Calculated properties

Within r2SCAN, tetragonal Re₇V (P4/mmm, tetragonal) is found to have a second-order elastic constant C33 of 483.3 GPa, a second-order elastic constant C44 of 187.1 GPa, a Poisson's ratio (Hill) of 0.322, a longitudinal wave speed c_L in a polycrystal of 5.386 km/s, an aggregate shear-wave velocity V_S of 2.759 km/s and a Debye temperature derived from elastic moduli of 376.6 K. Within HSE06, monoclinic CoNi₄Pt₃ (C2/m, monoclinic) (remark: doubtful: it includes the strain energy of another functional's geometry) is found to have an E_form of -0.31 eV/atom. orthorhombic Ag₂LaSi₂Sr (Pmma, orthorhombic) (fixed SrLaZn₂Si₂ cell) was studied in r2SCAN, where its mean nearest-neighbor separation equals 2.717 Å and its average of the 3 shortest interatomic distances from the Ag site equals 2.442 Å. Within MACE-MPA-0 (machine-learned potential), tetragonal La₂O₂Si (I4/mmm, tetragonal) (remark: without LO-TO splitting) is found to have a maximum zone-center phonon frequency (no LO-TO splitting) of 449 cm⁻¹. Within r2SCAN, Ba4AsTe3 (Pm-3m) is found to have an average volume per atom of 42.6 Å3/atom. orthorhombic Ag₂CoGeSe₄ (Pmn2₁, orthorhombic) was studied in BLYP (remark: not the ground state), where its magnetic moment per atom equals 0.35 Bohr magnetons per atom. Al4N2PAs (Cm) was studied in HSE06, where its electronic DOS in a window of about ±0.2 eV centered on the Fermi energy equals 0.033 states/eV per atom. Within r2SCAN, tetragonal AlMo₄Ru₅ (P4/mmm, tetragonal) is found to have an average volume per atom of 14.4 Å3/atom. rhombohedral GeMo₃Nb₃Pb (R3, rhombohedral) (uniaxial [0001] strain of +3%) was studied in HSE06, where its average volume per atom equals 17.0 Å3/atom. Within r²SCAN+SOC, tetragonal Cu₁₂NbTi₂ (I4/m, tetragonal) (under 5 GPa pressure) is found to have an electronic DOS in a window of about ±0.4 eV centered on the Fermi energy of 0.524 states/eV per atom. Within r2SCAN, hexagonal Cl₂IRb (P6₃/mmc, hexagonal) is found to have an average electron effective mass of 1.07 m₀. Au2InSn (Pmmn) (started as Pmmn) was studied in r²SCAN-L, where its average volume per atom equals 23.2 Å3/atom. Pd2TeSeS2 (P1) (P1 order with 67% unlike pairs) was studied in r2SCAN (remark: doubtful: it includes the strain energy of another functional's geometry), where its ΔE relative to the P21 configuration equals 4.286 meV per atom. monoclinic O₂Zr (P2₁/c, monoclinic) (uniaxial [001] strain of -3%) was studied in HSE06@PBE, where its calculated bandgap energy equals 5.75 eV. Experimentally, unstrained O2Zr (P21/c) has a band gap of 5.5 eV. Within WC, CaZrIrAl (F-43m) is found to have a compression modulus of 127 GPa. monoclinic AlAsIn₃N₃ (Pm, monoclinic) (-2.4% biaxial strain parallel to (100)) was studied in r2SCAN, where its average volume per atom equals 16.4 Å3/atom. trigonal GaO₃Si (P3̄1m, trigonal) (sheared by +1.5% between the [11̄00] and [0001] axes) was studied in HLE17, where its calculated bandgap energy equals 4.36 eV. Mo3WO12 (Cm) (+1% biaxial strain in the (001) plane) was studied in r²SCAN+rVV10, where its average volume per atom equals 12.4 Å3/atom. Within MS2, tetragonal CdO₃Sr₂ (I4/mmm, tetragonal) (remark: doubtful: it includes the strain energy of another functional's geometry) is found to have an E_form of -2.17 eV/atom. trigonal Cu₂Pt (P3̄m1, trigonal) was studied in PBEsol, where its Debye temperature derived from elastic moduli equals 337.6 K. monoclinic CdI₃Li (C2/m, monoclinic) (uniaxial [100] strain of -0.8%) was studied in rev-vdW-DF2, where its calculated E_g^dir equals 2.296 eV. orthorhombic Au₆BiPb (Pmm2, orthorhombic) was studied in AM05, where its electronic DOS in a window of about ±0.2 eV centered on the Fermi energy equals 0.314 states/eV per atom. monoclinic CuF₄Pb (C2/m, monoclinic) was studied in optPBE-vdW (remark: doubtful), where its harmonic mean of the directional hole effective masses equals 2.182 m₀. Within r2SCAN, orthorhombic CuNiRu (Imm2, orthorhombic) (under 7.5 GPa pressure) is found to have a calculated bandgap energy of 0.00 eV.